Simulation summary

Compound & Space group & System & experimental value & Method & Remark & top zone-centre optical mode [cm^-1] \\
\hline
InCu3 & I4/mmm, No. 139 & in the Cu3Al lattice & - & r²SCAN & without LO-TO splitting & 277 \\
InAlO3 & R3m & - & - & SevenNet-0+D3(BJ) (machine-learned potential) & without LO-TO splitting & 657 \\
Zr4CN & Cmmm, No. 65 & +1% biaxial strain parallel to (010) & - & r²SCAN & without LO-TO splitting & 584 \\
AlIn2Hf & I-4m2, No. 119 & - & - & HSE & without LO-TO splitting & 218 \\
InY3N & Pm-3m, No. 221 & - & - & HSE & without LO-TO splitting & 407 \\
RhBr3 & C2/m, No. 12 & - & - & r²SCAN+D3(BJ) & without LO-TO splitting & 257 \\
Rb2VCl3F & Immm & +1.6% uniaxial strain along [001] & - & HSE & not the ground state; without LO-TO splitting & 347 \\
MgSiO3 post-perovskite & Cmcm & - & MgSiO3 (R-3): highest zone-centre phonon 802 cm⁻¹ (powder, 293 K, Raman spectroscopy) & rev-vdW-DF2 & without LO-TO splitting & 799 \\